Calculated properties

DFT-PBEsol run on ZrHfC2 in P4/mmm finished: lattice constant a = 3.280 Å, lattice constant c = 4.638 Å, density = 9.777 g/cm³, mean distance to the nearest neighbour = 2.319 Å, mean distance from C to its 6 nearest neighbours = 2.319 Å
MACE-MPA-0 (machine-learned potential) run on CsLuS2 in R-3m, (11-20) surface, 8.1 Å film finished: surface energy = 0.46 J/m²
DFT-PBE run on trigonal zinc silicon nitride in P3m1, No. 156, (11-20) surface, 7.7 Å film finished: mean distance to the nearest neighbour = 1.775 Å, distance between the film's outermost nuclei = 6.743 Å, shortest distance between two atoms = 1.642 Å
DFT-PBE run on MgCd2ZnO4 in Pm finished: computed widest gap near the Fermi level = 0.536 eV, computed gap between filled and empty levels = 0.536 eV
DFT-r2SCAN run on monoclinic Ge4SSeTe2 in Pm, No. 6, neutral Se self-interstitial, under -1.5% of biaxial strain in the (010) plane (on the ordered crystal's own axes), 32-atom cell, from the pure elements (remark: doubtful: it includes the strain energy of another functional's geometry) finished: formation energy = 1.62 eV
DFT-r2SCAN run on orthorhombic Ta2W3Mo2 in Fmm2, No. 42, Nb substituting for W (next to 4 Mo and 4 W), 8.33% Nb finished: density of states within about 0.4 eV of the Fermi level = 0.504 states/eV per atom
DFT-PBEsol run on orthorhombic IrCu2Al3 in Cmmm, No. 65, (100) surface, 4.2 Å film finished: density of states within about 0.2 eV of the Fermi level = 0.379 states/eV per atom
r2SCAN+rVV10 run on tetragonal Sc4InN5 in I4/m, No. 87, (001) surface, 4.5 Å film (remark: doubtful: it includes the strain energy of another functional's geometry) finished: surface energy = 1.40 J/m²
DFT-r2SCAN run on monoclinic CuAl3 in C2/m, No. 12 finished: density of states within about 0.2 eV of the Fermi level = 0.333 states/eV per atom, mean Fermi velocity = 11.46 10⁵ m/s
DFT-HSE06 run on trigonal Ga2BAs3 in P3m1, No. 156, (11-20) surface, 5.8 Å film finished: computed band gap = 0.70 eV
DFT (LDA) run on orthorhombic SrZrTe6 in Amm2, No. 38, 2D form, 1 layer (remark: doubtful) finished: work function = 4.56 eV
DFT (LDA) run on α-quartz germanium(IV) oxide finished: volume = 12.8 Å³ per atom [expt.: volume 13.54 Å³/atom (298 K, diffraction)]
DFT-PBEsol run on orthorhombic PbSiGe2 in Pmm2, No. 25, P substituting for Si, 25% P finished: lattice constant a = 4.219 Å, lattice constant b = 4.168 Å, lattice constant c = 5.955 Å, mean distance from the doped site to its 4 nearest neighbours = 2.588 Å, change in volume per atom = 0.612 %
vdW-DF-cx run on tetragonal TaNbC2 in P4/mmm, No. 123, (110) surface, 8.9 Å film (remark: doubtful: it includes the strain energy of another functional's geometry) finished: surface energy = 2.02 J/m²
DFT-PBEsol run on monoclinic SnGeCSi9 in Cm, No. 8 finished: lattice constant a = 16.63 Å, lattice constant b = 3.763 Å, lattice constant c = 7.628 Å, β of the conventional cell = 103.5 °
DFT-PBE run on orthorhombic TiVSi4 in Amm2, No. 38, (010) surface, 7.0 Å film finished: density of states within about 0.2 eV of the Fermi level = 0.537 states/eV per atom
PET-OMat-S (machine-learned potential) run on HfZrSi2O8 in I-4, neutral Si vacancy (site 2 of 2), 60-atom cell, from the pure elements finished: formation energy = 13.44 eV
DFT (LDA) run on rhombohedral In4NAs3 in R3m, No. 160, (11-20) surface, 6.1 Å film finished: mean distance to the nearest neighbour = 2.411 Å, distance between the film's outermost nuclei = 4.875 Å, shortest distance between two atoms = 2.060 Å
EAM (force field) run on rhombohedral Pt2Cu3 in R-3m, No. 166, (10-11) surface, 4.6 Å film finished: surface energy = 2.16 J/m²
DFT-PBE run on zinc tin antimonide, film, in (110) orientation,, about 9 Å thick, with As for the outermost Sb finished: ionization potential = 4.59 eV
DFT-PBE run on ScTaPd2Sn2 in R3m (remark: doubtful) finished: hole mass (harmonic mean over directions) = 0.803 m_e
r2SCAN+rVV10 run on orthorhombic AuHO2 in Pmn21, No. 31 finished: computed band gap = 1.35 eV
MACE-MPA-0 (machine-learned potential) run on trigonal HfSnS2Se2 in P3m1, No. 156, Fe substituting for Sn, 1 in 4 (remark: doubtful: it includes the strain energy of another functional's geometry) finished: substitution energy = 0.26 eV
DFT-PBEsol run on trigonal Cd2ZnSTe2 in P3m1, No. 156, vanadium substituting for Zn, 1 in 4 (remark: doubtful: the moment doesn't fit the electron count, so bands are partly filled on this k-mesh) finished: net spin moment of the cell = 2.889 μB, largest spin moment on one atom = 2.272 μB
PBE+D3(BJ) run on tetragonal CuAgBr2 in P-4m2, No. 115, neutral Br vacancy, 32-atom cell finished: computed widest gap near the Fermi level = 1.255 eV, computed gap between filled and empty levels = 0.000 eV
DFT-PBEsol run on O3-potassium chromium disulfide, (11-20) surface, 5.4 Å film finished: net magnetic moment = 0.54 μB per atom
GW (G₀W₀@PBE) run on cubic boron monophosphide finished: computed band gap = 1.97 eV [expt.: band gap 2.0 eV (300 K)]
DFT-PBEsol run on CrSn2, (0001) film, about 10 Å thick finished: net magnetic moment = 0.98 μB per atom
DFT (LDA) run on rhombohedral elemental bismuth, (11-20) surface, 9.2 Å film (remark: doubtful) finished: density of states within about 0.2 eV of the Fermi level = 0.267 states/eV per atom
MACE-MPA-0 (machine-learned potential) run on cubic cesium metaniobate in Pm-3m, No. 221 finished: volume = 14.6 Å³ per atom [expt.: CsNbO3 (P21/c): volume 18.67 Å³/atom (diffraction)]
DFT-PBEsol run on tantalum digermanide, film, in (0001) orientation,, about 9 Å thick, with As for the outermost Ge finished: mean distance to the nearest neighbour = 2.637 Å, height between the outermost atoms = 7.120 Å, distance from a replaced site to the nearest atom of the rest of the film = 2.745 Å
DFT-r2SCAN run on yttrium hypocarbide electride in R-3m, No. 166, (11-20) surface, 9.0 Å film (remark: doubtful: it includes the strain energy of another functional's geometry) finished: surface energy = 1.44 J/m²